How well do first-principles methods describe CsLiMoO4 (F-43m)?

Electronic dielectric constant. Calculations give 2.41 with HSE06 hybrid DFT, 2.84 with r²SCAN shifted to the HSE06 gap, 2.46 with r2SCAN meta-GGA and 2.573 with DFT (PBEsol). In the lab it is 2.47 (from refractive indices by prism coupling, on a single crystal) and 2.468 (cubic, point group -43m, single crystal, prism coupling with Sellmeier fit).

Band gap. Calculations give 4.39 eV with DFT (PBE), 4.20 eV with RPBE, 4.59 eV with PBE+U, 4.44 eV with DFT (PBEsol), 7.19 eV with r²SCAN0, 4.33 eV with AM05, 5.84 eV with r²SCANh, 4.91 eV with r2SCAN meta-GGA, 5.98 eV with HSE06 hybrid DFT, 4.69 eV with MS2, 4.48 eV with LDA+U, 8.36 eV with DD-r²SCANH with spin-orbit coupling, 6.33 eV with GW (G₀W₀@PBE) and 7.14 eV with GW (G₀W₀@r²SCAN). Measurements give 4.2 eV (optical gap, single crystal, optical absorption edge).

Highest zone-center phonon (calculated without LO-TO splitting). Calculations give 961.8 cm⁻¹ with r2SCAN meta-GGA, 952.5 cm⁻¹ with AM05, 904.8 cm⁻¹ with SevenNet-l3i5 (machine-learned potential), 923.6 cm⁻¹ with DFT (PBE), 943 cm⁻¹ with DFT (PBEsol) and 896 cm⁻¹ with PBE+U. Measurements give 925 cm⁻¹ (single crystal, stimulated Raman scattering).